DFT results

Formula & Space group & System & Method & Remark & Result & measured \\
\hline
La2CoAg & P21/m & +0.75% uniaxial strain along [010] & r²SCAN & - & lattice constant a 5.843 Å; lattice constant b 4.580 Å; lattice constant c 8.092 Å; density 7.271 g/cm³; mean distance to the nearest neighbour 2.728 Å; shortest distance from La to its first shell of neighbours 2.576 Å & - \\
Mg2In4AlZnSn4 & I222, orthorhombic & -1.5% equibiaxial strain in (010) & r2SCAN+D3(BJ)+SOC & - & density of states within about 0.4 eV of the Fermi level 0.342 states/eV per atom & - \\
SO2 & Aea2, orthorhombic & +2% uniaxial deformation along [010] & r2SCAN+D3(BJ) & - & volume 17.0 Å³/atom & unstrained SO2 (Aea2): volume 18.45 Å³/atom (143 K, diffraction) \\
ZrTiVSe6 & Cm & - & LDA & - & density of states within about 0.2 eV of the Fermi level 0.569 states/eV per atom; spin polarisation near the Fermi level 67.77 %; largest spin moment on one atom 1.292 μB & - \\
Rh2I5Br & Cm & - & r2SCAN+rVV10 & - & formation energy -0.68 eV/atom & - \\
Nb3In & Pm-3n, cubic & +1% equibiaxial strain in (001) & LDA & - & density of states within about 0.2 eV of the Fermi level 1.624 states/eV per atom & - \\
InSb3Se2Te4 & Imm2 & - & PET-OMat-S (machine-learned potential) & without LO-TO splitting & highest zone-center phonon frequency 143 cm-1 & - \\
UPd2Sn3 & P6/mmm & - & LDA+SOC & not the ground state & net magnetic moment 0.37 μB/atom & - \\
K2PtF6 & P-3m1, trigonal & - & WC & - & computed band gap 2.57 eV & - \\
Mn7Cr & I4/mmm, tetragonal & - & r2SCAN+rVV10 & doubtful & net magnetic moment 2.89 μB/atom & - \\
Ca4RhAg3 & R-3m, rhombohedral & - & GGA-PBEsol & - & volume 22.7 Å³/atom & - \\
Ba10N4SeS3 & P1, triclinic & - & SCAN & - & computed band gap 0.91 eV & - \\
TaW3S4Te4 & Pm, monoclinic & - & rev-vdW-DF2 & - & density of states within about 0.4 eV of the Fermi level 0.300 states/eV per atom & - \\
CsSrP & P4/nmm, tetragonal & - & GGA-PBEsol & without LO-TO splitting & highest zone-center phonon frequency 197 cm-1 & - \\
TaIr2 & Fd-3m, cubic & - & r²SCAN & - & formation energy -0.24 eV/atom & - \\
BaSr2CaS4 & Cmmm, orthorhombic & - & PBEsol+D3 & doubtful & mean electron effective mass 0.39 m_e & - \\
Ti5Ta & P-62m, hexagonal & +1.2% uniaxial deformation along [0001] & r²SCAN & - & volume 17.6 Å³/atom & - \\
MgHg2S3 & Cc, monoclinic & - & r²SCAN & - & hole mass (harmonic mean over directions) 0.390 m_e; energy relative to the Imm2 order 0.053 meV/atom & - \\
In2GaP2As & Immm & at 15 GPa & GGA-PBEsol & - & reflectance at 589 nm 51.61 %; refractive index at 589 nm 5.101; refractive index at 193 nm 1.151; extinction coefficient at 193 nm 2.516 & - \\
CsSmO2 & R-3m & - & r²SCAN & - & net magnetic moment 1.25 μB/atom & - \\
CaIrAlSn & Cmc21 & at 2 GPa & GGA-PBEsol & - & computed band gap 0.00 eV & - \\
Pb2STe & R3m & +1% biaxial strain in the (0001) plane & SevenNet-l3i5 (machine-learned potential) & - & volume 31.3 Å³/atom & - \\
CrIrTe & Cmcm, orthorhombic & at a pressure of 4 GPa & vdW-DF3-opt1 & - & volume 18.7 Å³/atom & - \\
Sc3Te4 & I-43d, cubic & - & vdW-DF2 & doubtful: it includes the strain energy of another functional's geometry & formation energy -0.84 eV/atom & - \\
AlN & Fm-3m, cubic & -2% uniaxial deformation along [110] & rSCAN & - & computed band gap 5.40 eV & unstrained AlN (2H, P63mc): band gap 6.2 eV (300 K) \\
CrRh6Ag & P4/mmm & - & r²SCAN & - & transverse speed of sound in a polycrystal 3.175 km/s; elastic Debye temperature 437.0 K & - \\
chalcopyrite CdGeAs2 & - & +0.75% equibiaxial strain in (110) & GGA-PBEsol & - & strain normal to the (110) plane -0.542 % & - \\
Co4Fe3Ni & P-4m2 & at 6 GPa & r²SCAN & - & net magnetic moment 2.00 μB/atom & - \\
MgMnRu2 & R-3m, rhombohedral & +3% equibiaxial strain in (0001) & GGA-PBEsol & - & volume 13.9 Å³/atom & - \\
Sr3Ga2As4 & C2/c, monoclinic & +0.8% equibiaxial strain in (100) & HSE06 & - & computed smallest direct gap 1.458 eV; energy relative to the unstrained cell 0.840 meV/atom; mean in-plane stress, positive in tension 0.739 GPa & - \\
Ti5MoCu4 & P4/mmm, tetragonal & - & r²SCAN & - & density 6.662 g/cm³; mean distance to the nearest neighbour 2.669 Å; lattice constant a 3.125 Å; lattice constant c 15.05 Å; mean distance from the Cu site to its 8 nearest neighbours 2.674 Å & - \\
InAl5SbAs5 & P3m1 & at 4 GPa & r²SCAN & - & onset of strong absorption (10 per μm) 3.026 eV; reflectance at 589 nm 29.73 %; refractive index at 589 nm 3.397; extinction coefficient at 589 nm 0.044; refractive index at 193 nm 1.409; extinction coefficient at 193 nm 2.752 & - \\